Simulation summary

1. GaAl2P2As in P3m1, on the lattice of InAl2P2As: rSCAN hole mass (harmonic mean over directions) 0.217 m_e
2. Tl3TaS4 in I-43m: PBEsol (remark: without LO-TO splitting) highest zone-center phonon 422 cm⁻¹
3. rutile osmium dioxide: PBEsol bulk modulus 315 GPa
4. rock-salt zirconium nitride in Fm-3m: PBE volume 12.1 Å³ per atom; vs expt.: volume = 11.99 Å³/atom (diffraction)